Q: What does HSE give for PbLi$_2$S$_3$ (Imm2)?
A: The calculated band gap is 1.94 eV.

Q: What does PBEsol+D3 give for Ga2AlAs3 (I-4m2) (at 0.5 GPa)?
A: The calculated band gap is 0.92 eV.

Q: What does rVV10 give for Cd$_2$PbSrO$_2$S$_2$ (P3m1)?
A: The calculated band gap is 1.66 eV.

Task: estimate the LDA result for SrCd2Si2 (I4/mmm).
Answer: calculated band gap 0.00 eV

Q: What does B1WC give for Zn$_2$SSe (Pmc2$_1$)?
A: The calculated band gap is 2.74 eV.

Task: estimate the HSE result for MoN$_2$ (P6$_3$/mmc) (+2.4% uniaxial strain along [1-100]).
Answer: calculated band gap 1.46 eV

Q: What does HSE give for CoSn4 (Ccce)?
A: The calculated band gap is 0.00 eV.

Q: What does HSE06+D3(BJ) give for BiIn2SbTe6 (Pm) (+3% biaxial strain in the (001) plane, other dimensions held)?
A: The calculated band gap is 0.62 eV.

Q: What does HSE give for K2ZnGeCl6 (R3)?
A: The calculated band gap is 4.86 eV.

Task: estimate the LAK result for Zn$_5$Cd$_3$S$_5$Se$_3$ (P3m1).
Answer: calculated band gap 1.91 eV

Q: What does HSE give for SnHgAg$_2$STe$_3$ (Cm) (at 4 GPa)?
A: The calculated band gap is 0.89 eV.

Q: What does PBEsol0 give for orthorhombic HgO?
A: The calculated band gap is 2.88 eV.
When it is measured, the band gap is 1.9 eV (powder).

Task: estimate the HSE result for CsK3H3Br (Pmmm).
Answer: calculated band gap 3.66 eV

Q: What does MVS give for Bi$_2$CuBa$_2$Li (P$\bar{6}$m2)?
A: The calculated band gap is 0.66 eV.

Task: estimate the HSE result for CuAg$_3$Cl$_4$ (I$\bar{4}$2m) (+2.4% biaxial strain in the (100) plane).
Answer: calculated band gap 2.14 eV

Task: estimate the LAK result for AgF (P6$_3$/mmc) (-1.2% biaxial strain in the (0001) plane).
Answer: calculated band gap 0.39 eV
In the lab, unstrained AgF (phase not stated) shows a band gap of 2.8 eV (single crystal, indirect).

Q: What does HISS give for In$_4$NPAs$_2$ (R3m)?
A: The calculated band gap is 0.00 eV.

Task: estimate the r2SCAN+D3(BJ)-ATM result for zinc-blende BP (F$\bar{4}$3m) (+2% uniaxial strain along [110], other dimensions held).
Answer: calculated band gap 1.24 eV
Experiment gives unstrained BP (F-43m) a band gap of 2.0 eV (300 K).

Q: What does evGW0@r2SCAN give for Zn$_2$CaPCl$_3$ (Pm)?
A: The calculated band gap is 3.68 eV.

Task: estimate the MS2 result for SnTiS$_2$Se$_2$ (C2).
Answer: calculated band gap 0.98 eV

Q: What does GGA-PBEsol give for Al$_5$IrTi (P4/mmm)?
A: The calculated band gap is 0.00 eV.

Q: What does HSEsol give for LaCu2In3 (P6/mmm)?
A: The calculated band gap is 0.00 eV.

Task: estimate the LAK result for MgHf2Ti (P4/mmm).
Answer: calculated band gap 0.00 eV

Task: estimate the HSE result for Ge$_3$S$_2$Te (P$\bar{3}$m1).
Answer: calculated band gap 0.44 eV

Q: What does evGW@r2SCAN give for HfTlS$_2$Cl (P2$_1$/m) (+3% uniaxial strain along [010])?
A: The calculated band gap is 3.02 eV.

Task: estimate the GW (G0W0 from r2SCAN) result for FeBaAsO$_6$ (P312) (on the lattice of BaRuAsO6).
Answer: calculated band gap 2.34 eV

Q: What does HSE give for PtPd2Si2 (P4/mbm)?
A: The calculated band gap is 0.00 eV.

Task: estimate the HSE result for Pb3SeTe2 (Immm).
Answer: calculated band gap 0.95 eV

Task: estimate the TASK result for InAl2P2As (P3m1) (+4.5% biaxial strain in the (10-10) plane, other dimensions held).
Answer: calculated band gap 1.64 eV

Q: What does r²SCAN give for Hg$_4$CdSTe$_4$ (Imm2) (on the lattice of MgHg4STe4)?
A: The calculated band gap is 0.00 eV.

Task: estimate the r2SCAN+rVV10 result for SnHgSe (Cmme) (+1% biaxial strain in the (001) plane).
Answer: calculated band gap 0.00 eV

Task: estimate the B3PW91 result for RhLiRbCsBr$_6$ (P3m1) (+3% biaxial strain in the (11-20) plane, other dimensions held).
Answer: calculated band gap 3.34 eV